Simulation summary

Si2GeN4 (#1), +0.5% [010] uniaxial strain by r2SCAN meta-GGA -> volume 11.1 Å³/atom
Mn-Co-Pt-Pd compound MnCoPtPd (#47), cell parameters taken from MnCoPtNi by DFT (PBEsol) -> calculated E_gap 0.00 eV
cubic SrRuO3 (Pm-3m) by DFT-LDA (remark: not the ground state) -> magnetic moment per atom 0.23 μB/atom [experimental value: SrRuO3 (orthorhombic distorted perovskite (GdFeO3 type), Pnma): saturation moment per atom 0.28 μB (high-field magnetization)]
cuprite-type silver oxide, -0.8% [110] uniaxial strain by HSE03 -> calculated direct band gap 0.862 eV [experimental value: unstrained Ag2O (Pn-3m): band gap 1.2 eV (approximate value)]
In5P3As2 (R3m), +2.4% biaxial strain in the (0001) plane by DFT (PBEsol) -> lattice parameter a 4.318 Å, lattice constant c 50.92 Å, D_calc 4.950 g cm⁻³, mean NN distance 2.581 Å, shortest P nearest-neighbour distance 2.552 Å, distance from phosphorus to the furthest atom in its first coordination sphere 2.608 Å
Sn4Ge7Si (#156) by GFN1-xTB (tight binding) -> volume 26.8 Å³/atom
titanium monosilicide (#65) by DFT (PBEsol) -> distance from silicon to the furthest atom in its first coordination sphere 2.792 Å
barium tin titanium oxide (Ba2SnTiO6) (#225) by rigid-ion Morse (force field) (remark: doubtful) -> relative total energy (P4mm phase taken as zero) -2.90 meV per atom